First-principles data

| compound | space group | system | experiment | functional | remark | result |
|---|---|---|---|---|---|---|
| Ba₃NiNb₂O₉ (barium nickel niobate) | P-3m1 | uniaxial strain ∥ [11-20]: -2.25%, transverse dimensions constant | unstrained Ba3NiNb2O9 (P-3m1): saturation moment per atom = 0.1467 μB (polycrystal, in a saturating field, 1.4 K, high-field DC magnetization) | BEEF-vdW | - | net spin moment 0.13 Bohr magnetons per atom |
| TaTi3Co12 | Immm | - | - | PBEsol | - | computed E_g 0.00 eV |
| Mg2SiGeP2As2 | P1 | P1 order with 58% unlike pairs | - | PBEsol | - | formation energy from the elements -0.31 eV per atom |
| C₂₈H₂₆Pb₂ | P-1 | - | - | TASK | doubtful | directionally averaged hole effective mass (harmonic mean) 6.750 m_0 |
| CsHgTlCl₆ | P312 | - | - | PBEsol | - | V/N 34.3 Å^3/atom |
| CaK₂Se₂ | P-3m1 | (10-10) in-plane biaxial strain of -0.8% | - | MS0 | - | E_strained − E_unstrained 0.561 meV/atom; direction-averaged in-plane stress σ_ip (positive for tension) -0.298 GPa |
| NaLi₂CrO₄ | I-42m | under an applied pressure of 2.5 GPa | - | r2SCAN | - | net spin moment 0.12 Bohr magnetons per atom |
| Ge₃Cl₂Br₄ | P-3m1 | (0001) in-plane biaxial strain of +1.2% | - | r2SCAN+rVV10 | - | cell parameter a 4.000 Å; c-axis length 18.30 Å; calculated density 3.985 g cm⁻³; mean nearest-neighbour distance 2.762 Å; shortest Ge–neighbor distance in the first coordination shell 2.695 Å; first-shell Ge bond distance (max.) 2.818 Å |
| C₂H₈MgN₂O₄Te₂ | P2₁/c | under an applied pressure of 8 GPa | - | DD-RSH-CAM | - | computed direct band gap 3.913 eV |
| Tl5CuO2Te | P4/mmm | - | - | LDA+U | - | computed E_g 0.00 eV |
| G-phase MnAl₁₂ | - | (001) in-plane biaxial strain of +0.75% | - | LAK | - | electronic density of states near the Fermi level (within about 0.4 eV) 0.261 states/eV per atom |
| C₉H₇N₅ | P-1 | - | - | GW (G₀W₀@r2SCAN) | - | computed E_g 6.36 eV |